First-principles data

[hybrid DFT (HSE06)] barium indium oxide (BaIn2O4) (P21/c): calculated least direct gap = 2.80 eV, calculated band gap with spin-orbit coupling = 2.80 eV, density = 6.93 g/cm³, energy above competing phases = 28 meV/atom [measured: band gap = 2.8 eV (monoclinic, powder, diffuse reflectance)]